[DFT (r2SCAN)] Ta2RuSi [P4_2/n, no. 86]: energy of formation = -0.56 eV per atom
[r²SCAN+rVV10] Ca2SnS4 [P21/m]: density = 2.80 g/cm³, energy above competing phases = 246 meV/atom, cohesive energy = 4.28 eV/atom [observed: Ca2SnS4 (orthorhombic, Pnma): density 2.9256 g/cm³ (calculated from X-ray cell)]
[r²SCAN+U+rVV10] SrFeO(BO3) [Pnma]: shear modulus = 56.1 GPa, Young's modulus = 147 GPa
[PBEsol+DMFT at 600 K with a fixed double counting] MoFeGe [Pnma], double counting: fixed, bands: pbesol, kelvin: 600: magnetic ions' share of the states at the poorer edge of the gap by DMFT, taken as 0 if there is no gap or a wide band sets it = 0.00 %
[r²SCAN+rVV10] cadmium chloride hydroxide [P3m1, no. 156]: volume = 14.7 Å³ per atom [observed: Cd(OH)Cl (P63mc): volume 14.87 Å³/atom (diffraction)]
[DFT (r2SCAN)] (101)-oriented NbMoAs2 surface [P2_1/m, no. 11]: surface energy = 1.24 J/m²
[DFT (r2SCAN)] Ti2CrSn4 [P4/mmm]: net moment = 0.67 μB per atom
[DFT (r2SCAN)] (001)-oriented Zr8TaN9 surface [I4/mmm, no. 139]: work function = 2.27 eV
[DFT-PBEsol] Fe7Al8 [C222_1, no. 20]: energy of formation = -0.25 eV per atom
[DFT (r2SCAN)] Nb6C [P-1]: density = 8.24 g/cm³, energy above competing phases = 33 meV/atom, cohesive energy = 6.82 eV/atom, states at Fermi level = 0.91 per eV per atom
[r²SCAN+rVV10] Pt2Se [P21/m] (remark: the magnetic order is undecided): net moment = 0.05 μB per atom
[r²SCAN+rVV10] ordered BeTe0.5Se0.5 [P-4m2, no. 115]: density = 4.74 g/cm³, energy above competing phases = 42 meV/atom, cohesive energy = 3.91 eV/atom
[DFT (r2SCAN)] Ni9N [I4/mmm, no. 139]: calculated band gap = 0.00 eV
[PET-OMat, harmonic, on a structure that the potential relaxed and DFT didn't] Gd3Ni2Pb [Pnma]: lowest optical phonon at Γ (negative if imaginary) by a learned potential = 40 cm⁻¹, highest phonon at Γ without the LO shift by a learned potential = 172 cm⁻¹, lowest phonon among the waves that double the cell (negative if imaginary) by a learned potential = 24 cm⁻¹, most imaginary phonon (negative, or 0 if there is none) by a learned potential = 0 cm⁻¹, top of the phonon spectrum by a learned potential = 186 cm⁻¹, mean phonon frequency by a learned potential = 96 cm⁻¹
[DFT (r2SCAN)] CoPb [P6_3/mmc, no. 194] (remark: the magnetic order is undecided): net moment = 0.00 μB per atom
[DFT (r2SCAN)] HBO2 [P212121]: shear modulus = 89 GPa, Young's modulus = 198 GPa